Calculated properties

compound  symmetry  functional  result  expt.
Al₂SiO₅  Pmmn, No. 59  HSE06 hybrid DFT  computed bandgap 7.2 eV  Al2SiO5 (Pnma): band gap = 9.1 eV (single crystal, XPS valence edge plus core-level electron energy loss onset)
Ca₂CrNbN₄  P2/m, No. 10  r2SCAN meta-GGA  computed bandgap 0.2 eV  -
SrCo₂GeO₆  R3̄c, No. 167  r2SCAN+U  mass per unit volume 5.09 g/cm3; formation energy ΔEcp relative to the most competing phases -17 meV atom⁻¹  -
TlBaF₅  C2/c, No. 15  r2SCAN+rVV10  formation energy -3.1 eV per atom  -